Simulation summary

## SnSi3O8 (Cmmm), shear strain of +1.12% between the [010] and [001] directions
r²SCAN results
nearest-neighbor distance averaged over all atoms: 1.801 Å
shortest O–X distance (X in the first shell): 1.761 Å
distance from O to its farthest first-shell neighbor: 2.173 Å

## beta-TaNO (P2_1/c), [001] axis strained uniaxially by -1.2%
GGA-PBE results
remark: doubtful
harmonic average of the effective mass of holes over crystal directions: 1.193 m0

## VSe2, sheet
LDA (VWN) results
net magnetic moment μ: 0.30 Bohr magnetons per atom

## CeNi4Ge (Cmmm)
MACE-MPA-0 (machine-learned potential) results
ΔE_f: -0.49 eV per atom

## PbCdSeTe (R3m)
HSE06@PBE results
calculated direct band gap: 1.346 eV

## BaSr2Ti3O9 (P-3m1), biaxially strained by -2% in the (0001) plane
GGA-PBE results
harmonic average of the effective mass of holes over crystal directions: 1.153 m0
strain energy per atom: 12.05 meV atom⁻¹
mean in-plane stress σ_∥ (positive = tensile): -7.653 GPa

## Ta2VC2 (R-3m)
WC results
DOS at the Fermi level: 0.338 states/eV per atom

## hexagonal Li3Sb (P63/mmc)
MS2 results
calculated direct band gap: 2.204 eV
expt.: Li3Sb (Fm-3m): smallest direct gap = 3.1 eV (film, optical)

## HfZr4V2N7 (Cm), biaxially strained by +1% in the (001) plane
GGA-PBEsol results
density of states within about 0.4 eV of the Fermi energy: 0.432 states/eV per atom
strain energy per atom: 3.618 meV atom⁻¹
mean in-plane stress σ_∥ (positive = tensile): 5.343 GPa

## Ba2TaIrO6 (P4/mmm), biaxially strained by +4.5% in the (001) plane
GGA-PBEsol results
calculated VBM–CBM gap: 0.00 eV

## InGaAsN (I2_12_12_1)
GGA-PBE results
calculated VBM–CBM gap: 0.00 eV

## cubic strontium stannate (Pm-3m)
MS2 results
average electron effective mass: 0.21 m0

## PdNi2 (P-3m1)
SevenNet-l3i5 (machine-learned potential) results
remark: without LO-TO splitting
top zone-centre optical mode: 279 cm^-1

## BeAu4O6 (R-3m), in the BeCu4O6 lattice
GGA-PBE results
remark: doubtful
density of states within about 0.4 eV of the Fermi energy: 0.382 states/eV per atom

## alpha-gallium
revPBE results
density of states within about 0.4 eV of the Fermi energy: 0.258 states/eV per atom

## MgZnTe2 (R3m), [11-20] axis strained uniaxially by -1.5%
vdW-DF-cx results
calculated VBM–CBM gap: 1.36 eV